Simulation summary

PBE+D3(BJ) predicts that ordered Hf0.5Zr0.5S2 (P2/m) ((100) plane strained biaxially by -1%) has a volume per atom of 21.4 Å3/atom. DFT (r2SCAN) predicts that AgIn (C2/m) ((001) plane strained biaxially by -1.2%) has a volume per atom of 20.7 Å3/atom. DFT (r2SCAN) predicts that O3Sn2Zn (C2/m) has a volume per atom of 16.2 Å3/atom. SCAN predicts that rhombohedral Sb (R-3m) (+2% biaxial strain in the (0001) plane) has a volume per atom of 30.6 Å3/atom. In experiments on unstrained Sb (R-3m), the volume is 29.96 Å³/atom (4 K, diffraction).